{"compound": "Ge3Sn2SiN8", "space_group": "Pm", "system": "+3% uniaxial strain along [100], other dimensions held", "method": "HSE06@PBE", "computed electronic band gap [eV]": 2.49}
{"compound": "Li2VNbO6", "space_group": "Amm2, #38", "system": "at the lattice parameters of Li2TaNbO6", "method": "r2SCAN0", "computed electronic band gap [eV]": 4.87}
{"compound": "Si3Ge5", "space_group": "P-43m, #215", "system": "biaxial ε∥ = +0.5%, (001) plane", "method": "LDA", "computed electronic band gap [eV]": 0.40}
{"compound": "CsO", "space_group": "Immm, #71", "system": "P = 1 GPa", "method": "GLLB-SC", "computed electronic band gap [eV]": 4.70}
{"compound": "wurtzite InP", "method": "PBE", "computed electronic band gap [eV]": 0.65, "experiment": "InP (P63mc): band gap = 1.42 eV (nanostructure, 300 K, photoluminescence)"}
{"compound": "Cs3Cl2Br", "space_group": "Immm, #71", "system": "-1.2% uniaxial deformation along [100]", "method": "HSE06", "computed electronic band gap [eV]": 5.79}
{"compound": "Cs2PtC2", "space_group": "P-3m1, #164", "system": "biaxial ε∥ = -1.5%, (10-10) plane", "method": "PBE", "computed electronic band gap [eV]": 1.08}
{"compound": "Pb2ZnI6", "space_group": "P3m1", "system": "on the lattice of Pb2CdI6", "method": "LDA", "computed electronic band gap [eV]": 1.42}
{"compound": "MgZnO2", "space_group": "R-3m, #166", "system": "biaxial ε∥ = +2%, (0001) plane", "method": "GW (G0W0@PBE)", "computed electronic band gap [eV]": 3.97, "experiment": "Mg0.5Zn0.5O (alloy): band gap = 4.5 eV (film, metastable solid solution)"}
{"compound": "GeSiO4", "space_group": "Pc", "system": "-1.5% biaxial strain in the (001) plane", "method": "PBE0@PBE", "computed electronic band gap [eV]": 7.45}
{"compound": "cubic SrTiO3", "space_group": "Pm-3m, #221", "method": "HSEsol", "computed electronic band gap [eV]": 3.18, "experiment": "band gap = 3.2 eV (cubic perovskite)"}
{"compound": "α-cristobalite SiO2", "method": "HSE03", "computed electronic band gap [eV]": 7.10, "experiment": "SiO2 (phase not stated): band gap = 9.0 eV (300 K)"}